Calculated properties

| Crystal | Space group | Case | Method | Remark | Result | measured |
|---|---|---|---|---|---|---|
| W2CSe2 | R-3m | - | rev-vdW-DF2 | - | formation energy -0.20 eV per atom | - |
| LuInO2F2 | Pc, no. 7 | - | DFT (r2SCAN) | - | mean distance from In to its 7 nearest neighbours 2.227 Å; mean distance from Lu to its 7 nearest neighbours 2.246 Å | - |
| Ti2Sn | I4/mmm, no. 139 | [001]–[100] shear strain: +1.2% | rev-vdW-DF2 | - | lowest optical phonon at the zone centre (negative if imaginary) 174.9 cm⁻¹ | - |
| YZn3Sb3 | P63/mmc, no. 194 | - | SevenNet-0 (machine-learned potential) | - | bulk modulus 47 GPa | - |
| Ca2PdAu | Amm2, no. 38 | - | DFT (PBEsol) | - | lowest optical phonon at the zone centre (negative if imaginary) 74.54 cm⁻¹; electron-phonon coupling constant λ 0.160; electrons' mean free path at 300 K 19.47 nm | - |
| sodium hydride | P63/mmc, no. 194 | - | DFT (r2SCAN) | without LO-TO splitting | highest zone-center phonon frequency 1008 cm⁻¹ | NaH (Fm-3m): highest zone-centre phonon = 500.3 cm⁻¹ (powder, zone-centre TO phonon) |
| GaB4As2P2Sb | P1, no. 1 | - | DFT (r2SCAN) | - | mean distance from As to its 3 nearest neighbours 2.096 Å | - |
| zirconium orthosilicate | P63mc, no. 186 | - | DD-RSH-CAM | - | calculated band gap 9.31 eV | ZrSiO4 (body-centred tetragonal, I41/amd): band gap = 6.5 eV (approximate experimental value) |
| BaAg3Ga | I4mm, no. 107 | - | r2SCAN-L | - | calculated band gap 0.00 eV | - |
| MnZnTe2 | P-4m2, no. 115 | - | rVV10 | - | net magnetic moment 0.00 μB per atom | - |
| YHBr2 | P63/mmc, no. 194 | (0001) in-plane biaxial strain of -1.2% | DFT (LDA) | - | energy relative to the unstrained cell 2.560 meV/atom; mean in-plane stress, positive in tension -1.661 GPa | - |
| ordered InP0.5As0.5 | R3m, no. 160 | - | DFT (r2SCAN) | - | lattice constant a 4.247 Å; lattice constant c 41.63 Å; density 5.140 g/cm³; mean distance to the nearest neighbour 2.586 Å; shortest distance from In to its first shell of neighbours 2.560 Å; longest distance from In to its first shell of neighbours 2.642 Å | - |